DFT results

PET-OMat-S (machine-learned potential) gives Fe5Ni (space group P4/mmm) (remark: not the ground state; without LO-TO splitting) a highest-frequency Γ mode without LO–TO splitting of 308 cm-1.
r2SCAN+rVV10 gives HfFe5 (space group F-43m) (at 2.5 GPa) a mean atomic volume of 13.0 Å³ per atom.
MACE-MPA-0+D3(BJ) (machine-learned potential) predicts that AlNbO4 (space group Cmmm) (+3% uniaxial strain along [100]) has an E_strained − E_unstrained of 13.75 meV per atom and a tension-positive uniaxial stress of 13.77 GPa.
SevenNet-0 (machine-learned potential) gives GaZr2N (space group R-3m, rhombohedral) an E_form of -1.14 eV/atom.
r2SCAN+rVV10 predicts that Sn2SiGe2 (space group Imm2, orthorhombic) has a mean atomic volume of 26.5 Å³ per atom.
DFT-PBEsol predicts that rhombohedral barium bismuthate has a lowest Γ-point phonon frequency excluding acoustic modes (imaginary reported as negative) of -36.61 cm-1.
HSE12s gives W2B3 (space group Imm2) (remark: without LO-TO splitting) a highest-frequency Γ mode without LO–TO splitting of 845 cm-1.
SOGGA predicts that ZrWO4 (space group Imm2, orthorhombic) (on the lattice of WMoO4) has a near-Fermi-level density of states (DOS, window half-width ≈ 0.2 eV) of 0.261 states/eV per atom.
DFT (LDA) predicts that AuZn2Ge (space group P63/mmc) has a near-Fermi-level density of states (DOS, window half-width ≈ 0.2 eV) of 0.370 states/eV per atom.
rMS-RPBEl gives alpha-silver gallium oxide (space group R-3m, rhombohedral) (+4.5% shear strain between [1-100] and [11-20]) a computed bandgap of 0.56 eV. When unstrained AgGaO2 (3-layer polytype, R-3m) is measured, the band gap is 2.5 eV (powder, diffuse reflectance).
hybrid DFT (HSE06) predicts that PdHf2 (space group I4/mmm, tetragonal) (remark: without LO-TO splitting) has a highest-frequency Γ mode without LO–TO splitting of 173 cm-1.
HISS predicts that La3Te2S (space group P-3m1) has a bulk modulus of 68 GPa.